Calculated properties

According to WC, CrN (Fm-3m) (on the lattice of NbN) has a mean density of states in a window of roughly ±0.2 eV centred on E_F of 0.830 states/eV per atom, a spin polarization near E_F of 78.51 % and a largest on-site spin moment of 2.613 μ_B. Measurements on unstrained CrN (Fm-3m) find an ordered moment of 2.4 μB (for Cr, in the orthorhombic phase below the Néel point, by neutron diffraction).
According to PBE+D3(BJ), CuGa5S8 (P-42m) (remark: doubtful: it includes the strain energy of another functional's geometry) has an enthalpy of formation of -0.8 eV per atom.